Compound  Symmetry  System  lab value  Functional  Remark  Result
ordered Sr<sub>0.25</sub>Ca<sub>0.75</sub>Ge  #8  uniaxial strain ε = -1% along [100]  -  PBEsol  -  mean density of states in a window of roughly ±0.2 eV centred on E<sub>F</sub> 0.432 states/eV per atom; energy relative to the unstrained structure 0.614 meV per atom; stress along the uniaxial loading direction (positive for tension) -0.838 GPa
InMoTiC  #186  -  -  HSE06  -  mean density of states in a window of roughly ±0.2 eV centred on E<sub>F</sub> 0.300 states/eV per atom
Ti<sub>3</sub>O  #167  -  -  PBEsol+U  -  mean density of states in a window of roughly ±0.2 eV centred on E<sub>F</sub> 0.562 states/eV per atom
Ga<sub>6</sub>ScMg  #123  -  -  HSE06  -  mean density of states in a window of roughly ±0.2 eV centred on E<sub>F</sub> 0.407 states/eV per atom
CuSr<sub>2</sub>O<sub>3</sub>  #71  -1.2% isotropic strain within the (001) plane  -  HSE12  -  mean density of states in a window of roughly ±0.2 eV centred on E<sub>F</sub> 0.080 states/eV per atom; energy relative to the unstrained structure 2.469 meV per atom; half-trace of the in-plane stress tensor (compression negative) -2.347 GPa
L10 IrNb  -  biaxially strained by +1.6% in the (110) plane, cell otherwise fixed  -  r²SCAN  -  mean density of states in a window of roughly ±0.2 eV centred on E<sub>F</sub> 0.809 states/eV per atom; average v<sub>F</sub> 6.219 10⁵ m/s; energy relative to the unstrained structure 14.79 meV per atom; half-trace of the in-plane stress tensor (compression negative) 8.985 GPa
AgTaHf  #129  -  -  HSE06  -  mean density of states in a window of roughly ±0.2 eV centred on E<sub>F</sub> 0.618 states/eV per atom
ordered Sn<sub>0.25</sub>Si<sub>0.25</sub>Ge<sub>0.5</sub>  #6  uniaxial strain ε = +2% along [010]  -  r²SCAN  -  mean density of states in a window of roughly ±0.2 eV centred on E<sub>F</sub> 0.024 states/eV per atom; energy relative to the unstrained structure 3.409 meV per atom; stress along the uniaxial loading direction (positive for tension) 2.139 GPa
Au<sub>3</sub>Ni  #139  -  -  vdW-DF-C09  -  mean density of states in a window of roughly ±0.2 eV centred on E<sub>F</sub> 0.576 states/eV per atom; total-energy difference E − E_P4/mmm 55.30 meV per atom
CuAg<sub>5</sub>  #47  -  -  LDA  -  mean density of states in a window of roughly ±0.2 eV centred on E<sub>F</sub> 0.253 states/eV per atom
VTaTi<sub>2</sub>C<sub>4</sub>  #166  -  -  PBEsol  -  mean density of states in a window of roughly ±0.2 eV centred on E<sub>F</sub> 0.331 states/eV per atom; modulus of rigidity (Hill average) 214.7 GPa; E<sub>Hill</sub> 519.4 GPa; C<sub>11</sub> 580.7 GPa; C<sub>12</sub> 140.5 GPa; C<sub>13</sub> 175.1 GPa
WNb<sub>2</sub>Ta<sub>3</sub>  #65  -  -  optB88-vdW  -  mean density of states in a window of roughly ±0.2 eV centred on E<sub>F</sub> 1.209 states/eV per atom
InV<sub>2</sub>N  #166  -  -  SCAN  -  mean density of states in a window of roughly ±0.2 eV centred on E<sub>F</sub> 0.887 states/eV per atom; average v<sub>F</sub> 3.212 10⁵ m/s
Al<sub>3</sub>PdY<sub>3</sub>Si<sub>2</sub>  #189  -  -  optB88-vdW  -  mean density of states in a window of roughly ±0.2 eV centred on E<sub>F</sub> 0.426 states/eV per atom
Bi<sub>2</sub>PbZn  #122  -  -  r2SCAN+SOC  -  mean density of states in a window of roughly ±0.2 eV centred on E<sub>F</sub> 0.193 states/eV per atom
PtRh<sub>2</sub>Zn  #139  -  -  AM05  doubtful: the average over energy may be far from the value at the Fermi level itself, and can even change the other way  mean density of states in a window of roughly ±0.2 eV centred on E<sub>F</sub> 1.051 states/eV per atom
BaZrCu  P4/nmm  on the lattice of BaZrPt  -  r2SCAN+SOC  -  mean density of states in a window of roughly ±0.2 eV centred on E<sub>F</sub> 1.123 states/eV per atom
GaIn3As4  P-3m1  +4.5% shear strain between [1-100] and [0001]  -  r²SCAN  doubtful  mean density of states in a window of roughly ±0.2 eV centred on E<sub>F</sub> 0.372 states/eV per atom
AuTa  #63  -  -  PBEsol  -  mean density of states in a window of roughly ±0.2 eV centred on E<sub>F</sub> 0.712 states/eV per atom; average v<sub>F</sub> 4.515 10⁵ m/s; modulus of rigidity (Hill average) 58.95 GPa; E<sub>Hill</sub> 161.9 GPa; Poisson's ratio ν<sub>H</sub> in the Hill approximation 0.373; longitudinal wave velocity of the polycrystalline aggregate 3.982 km s⁻¹
D019 SnFe<sub>3</sub>  -  -1.2% isotropic strain within the (0001) plane  unstrained SnFe3 (D0_19, P63/mmc): ordered moment = 2.27 μB (for Fe, 77 K)  PBEsol  -  mean density of states in a window of roughly ±0.2 eV centred on E<sub>F</sub> 0.612 states/eV per atom; electron spin polarization in an energy window around E<sub>F</sub> -16.85 %; highest spin magnetic moment among all atomic sites 2.216 Bohr magnetons; energy relative to the unstrained structure 2.895 meV per atom; half-trace of the in-plane stress tensor (compression negative) -3.285 GPa
AlCu<sub>4</sub>Ti  #216  -  -  HSE06  -  mean density of states in a window of roughly ±0.2 eV centred on E<sub>F</sub> 0.573 states/eV per atom
Cu<sub>5</sub>AgPt<sub>2</sub>  #139  -  -  r²SCAN  -  mean density of states in a window of roughly ±0.2 eV centred on E<sub>F</sub> 0.341 states/eV per atom
In<sub>2</sub>B<sub>2</sub>PSb<sub>3</sub>  #160  -  -  r²SCAN  -  mean density of states in a window of roughly ±0.2 eV centred on E<sub>F</sub> 0.143 states/eV per atom
ZnAgZr<sub>2</sub>  #25  -  -  LDA+SOC  -  mean density of states in a window of roughly ±0.2 eV centred on E<sub>F</sub> 0.849 states/eV per atom; average v<sub>F</sub> 3.290 10⁵ m/s
Al<sub>4</sub>RhTi  #65  -  -  HSE06  -  mean density of states in a window of roughly ±0.2 eV centred on E<sub>F</sub> 0.371 states/eV per atom
Ni2B  I4/mcm  at 6 GPa  -  MS-PBEl  -  mean density of states in a window of roughly ±0.2 eV centred on E<sub>F</sub> 0.579 states/eV per atom
ZnPd<sub>6</sub>Hf  #123  biaxially strained by +1.5% in the (001) plane, cell otherwise fixed  -  WC  -  mean density of states in a window of roughly ±0.2 eV centred on E<sub>F</sub> 0.843 states/eV per atom
InMg<sub>2</sub>Y<sub>3</sub>  #123  -  -  r²SCAN  -  mean density of states in a window of roughly ±0.2 eV centred on E<sub>F</sub> 0.908 states/eV per atom; polarization-averaged intraband plasma energy 3.402 eV; ω<sub>p</sub> (basal plane) 3.617 eV; Drude plasma energy ħω_p along the c axis 2.926 eV; ρ<sub>0λ</sub> averaged over transport directions 16.56 10⁻¹⁶ Ω m²; ρ<sub>0λ</sub> within the basal plane 14.45 10⁻¹⁶ Ω m²
ordered Sn<sub>0.375</sub>Si<sub>0.125</sub>Ge<sub>0.5</sub>  #8  uniaxial strain ε = +1.5% along [001]  -  r²SCAN  -  mean density of states in a window of roughly ±0.2 eV centred on E<sub>F</sub> 0.071 states/eV per atom; energy relative to the unstrained structure 1.644 meV per atom; stress along the uniaxial loading direction (positive for tension) 1.312 GPa
TiNi5  Cmmm  -1% uniaxial strain along [001]  -  PBEsol  -  mean density of states in a window of roughly ±0.2 eV centred on E<sub>F</sub> 1.054 states/eV per atom; energy relative to the unstrained structure 0.553 meV per atom; stress along the uniaxial loading direction (positive for tension) -1.607 GPa
bcc Ta  -  biaxially strained by -1.5% in the (111) plane, cell otherwise fixed  unstrained Ta (Im-3m): plasma energy = 7.2 eV (295 K, Drude fit), plasma energy = 6.2 eV  optB86b-vdW  -  mean density of states in a window of roughly ±0.2 eV centred on E<sub>F</sub> 1.325 states/eV per atom; average v<sub>F</sub> 6.103 10⁵ m/s; polarization-averaged intraband plasma energy 9.258 eV; ω<sub>p</sub> (basal plane) 9.255 eV; Drude plasma energy ħω_p along the c axis 9.263 eV; ρ<sub>0λ</sub> averaged over transport directions 4.049 10⁻¹⁶ Ω m²
L12 MnNi3  Pm-3m  -1% uniaxial strain along [001]  unstrained MnNi3 (Pm-3m): ordered moment = 3.2 μB (for Mn, ordered alloy)  r²SCAN  -  mean density of states in a window of roughly ±0.2 eV centred on E<sub>F</sub> 0.482 states/eV per atom; average v<sub>F</sub> 4.687 10⁵ m/s; electron spin polarization in an energy window around E<sub>F</sub> -24.21 %; highest spin magnetic moment among all atomic sites 3.615 Bohr magnetons; energy relative to the unstrained structure 0.588 meV per atom; stress along the uniaxial loading direction (positive for tension) -1.654 GPa